Computed values

When the Na2ZnGeO4(010) surface (C2/m, monoclinic) (7.6 Å slab) is calculated with HSE06@PBE, the E_vac − E_VBM is 5.73 eV.

When the PdPt5Ge3(010) surface (Amm2, orthorhombic) (5.8 Å slab) is calculated with DFT (PBEsol), the vacuum work function is 5.12 eV.

When the PbCd2S3(100) surface (Imm2, orthorhombic) (8.4 Å slab) is calculated with DFT (PBE) (remark: doubtful: it includes the strain energy of another functional's geometry), the surface energy per unit area is 0.22 J/m².

When a sheet of ZrSnS2Se2 (Pm) (2 layers) is calculated with DFT (LDA) (remark: doubtful), the vacuum work function is 6.12 eV.

When neutral H at an interstitial site in K6Si2O7 (P21/c, monoclinic) (30-site supercell) is calculated with hybrid DFT (HSE06), the theoretical width of the largest electronic gap close to E_F is 4.091 eV and the theoretical HOMO-LUMO energy gap ΔE_HL is 0.000 eV.

When a neutral vacancy on the Nb sublattice in Ti2NbN3 (I4/mmm, tetragonal) (30 atoms per supercell, pure elements as reference) is calculated with DFT (PBEsol), the defect formation enthalpy ΔH_f is 1.44 eV.

We ran optB88-vdW on a 2D slab of orthorhombic GeSe (1 ML) (remark: doubtful) and found that its energy of cleavage is 0.51 J/m².

When the PtCu4(001) surface (Immm, orthorhombic) (13.2 Å slab) is calculated with DFT (PBE), the average nearest-neighbor distance is 2.544 angstrom, the slab thickness d between the centres of the outermost atoms is 11.74 angstrom and the shortest interatomic distance is 2.528 angstrom.

We ran r²SCAN+D3(BJ) on a 2D slab of Ga3Te2Se (Cm, monoclinic) (2-layer-thick film) and found that its theoretical minimum direct energy gap is 1.571 eV. In the lab, Ga3Te2Se (alloy, C2/m) shows a band gap of 1.78 eV (nanostructure, room-temperature photoluminescence).

When a neutral vacancy on the Ru sublattice in RuNiSi2 (P21, monoclinic) (32-site supercell) is calculated with DFT (r2SCAN), the mean outward NN displacement Δr around the defect is -0.064 angstrom and the maximum host-atom displacement is 0.168 angstrom.

We ran rVV10 on a sheet of HfZrSe2Te2 (P2/m) (1 layer) and found that its vacuum work function is 5.05 eV.

We ran DFT (PBE) on Sn3Hf3S6Te4Se2 (P3, trigonal) and found that its theoretical bandgap energy is 0.00 eV.